First-principles data

Compound	Space group	System	lab value	Theory	Remark	Result
ReAlB4	P6/mmm	-	-	DFT-HSE06	-	elastic stiffness c33 528.9 GPa; elastic stiffness c44 45.55 GPa; Hill-averaged Poisson ratio 0.306
YInSc<sub>5</sub>N<sub>7</sub>	No. 160	-	-	DFT-PBEsol	-	formation energy from the elements -1.68 eV per atom
CuPd<sub>2</sub>	No. 139	on the lattice of Au2Cu	-	DFT-HSE06	-	electronic density of states near the Fermi level (within about 0.2 eV) 0.656 states/eV per atom; average v<sub>F</sub> 4.409 10⁵ m/s
Mg4Se3Te	R3m	-	-	PET-OMat-S (machine-learned potential)	without LO-TO splitting	ω<sub>max</sub>(Γ) 313 cm⁻¹
Ga<sub>2</sub>Sc<sub>2</sub>YN<sub>5</sub>	No. 166	-	-	DD-r2SCANH	-	calculated bandgap energy 2.14 eV
ZnRu<sub>3</sub>	No. 187	-	-	DFT-r2SCAN	-	unit cell dimension a 2.714 Å; c lattice constant 8.517 Å; D<sub>calc</sub> 11.27 g/cm³; nearest-neighbor distance averaged over all atoms 2.619 Å; smallest first-neighbour distance of zinc 2.694 Å; longest center-to-vertex distance in the Zn coordination polyhedron 2.714 Å
wurtzite BP	-	+2% uniaxial strain along [11-20]	BP (F-43m): smallest direct gap = 4.25 eV (film, photo- and electroreflectance)	evGW@r2SCAN	-	calculated lowest direct band-gap energy E<sub>dir</sub> 3.620 eV
alpha-NaFeO2-type HfSrN<sub>2</sub>	-	-1% biaxial strain in the (0001) plane	unstrained HfSrN2 (R-3m): a = 3.345, c = 17.678 Å (powder X-ray diffraction)	DFT-r2SCAN	-	unit cell dimension a 3.303 Å; c lattice constant 17.78 Å; D<sub>calc</sub> 8.724 g/cm³; nearest-neighbor distance averaged over all atoms 2.333 Å; smallest first-neighbour distance of strontium 2.616 Å; longest center-to-vertex distance in the Sr coordination polyhedron 2.616 Å
Zn<sub>2</sub>Au<sub>2</sub>LuMg	No. 164	-	-	DFT-r2SCAN	-	average volume per atom 18.3 Å³/atom
SnZn<sub>2</sub>	No. 225	-	-	DFT (LDA)	-	average volume per atom 20.2 Å³/atom
SrCuGe2	R-3m	-	-	DFT-HSE06	-	calculated bandgap energy 0.00 eV
AlPtMoTi	No. 47	-	-	DFT-r2SCAN	-	average volume per atom 15.0 Å³/atom
ordered Sn<sub>0.125</sub>Ge<sub>0.875</sub>	No. 115	-	-	DFT-PBEsol	-	average volume per atom 24.3 Å³/atom
CaLaPdZn	Amm2	-	-	DFT-PBEsol	-	electronic density of states near the Fermi level (within about 0.2 eV) 0.755 states/eV per atom; average v<sub>F</sub> 3.303 10⁵ m/s; polycrystalline shear modulus in the Voigt-Reuss-Hill approximation 16.68 GPa; isotropic Young's modulus in the Voigt–Reuss–Hill (VRH) scheme 45.18 GPa; directionally averaged bare plasma frequency 3.203 eV; bulk resistivity × MFP, directional mean 18.28 10⁻¹⁶ Ω m²
rutile SnO<sub>2</sub>	No. 136	-	-	DFT-PBEsol	-	frequency of the highest optical mode at Γ in the computed cell 733.0 cm⁻¹
SrLaAgCu	F-43m	on the lattice of CaLaAgCu	-	DFT-r2SCAN	-	dimensionless electron–phonon coupling λ<sub>el</sub>-ph 0.473; mean free path of electrons at 300 K 5.098 nm
MgSF	No. 12	-	-	DFT-r2SCAN	-	formation energy from the elements -2.30 eV per atom
PdAu2Zn2	R-3m	at 3 GPa	-	DFT-r2SCAN	-	calculated bandgap energy 0.00 eV
W<sub>3</sub>RuO<sub>8</sub>	No. 71	-	-	PET-OMAD-S (machine-learned potential)	doubtful: the cell and its end members may not have kept one structure	mixing energy relative to RuO<sub>2</sub> and WO<sub>2</sub> in the P42/mnm structure -75.41 meV per atom
ZrHf<sub>2</sub>S<sub>4</sub>Te<sub>2</sub>	No. 156	-	-	rVV10	-	elastic stiffness c33 41.47 GPa; elastic stiffness c44 9.88 GPa; Hill-averaged Poisson ratio 0.247
KMg2Cd2Sb3	R-3m	-	-	HISS	doubtful	CBM effective mass 0.29 m_0
monoclinic HfO<sub>2</sub>	-	at 2 GPa	HfO2 (P21/c) at ambient pressure: volume = 11.53 Å³/atom (diffraction)	PET-OMAD-S (machine-learned potential)	-	average volume per atom 11.2 Å³/atom
Ba2CaMg6Sb6	P-31m	-	-	DFT-PBEsol	-	average volume per atom 30.5 Å³/atom
Zn<sub>2</sub>ScBaGe<sub>2</sub>	No. 164	-	-	AM05	-	average volume per atom 21.4 Å³/atom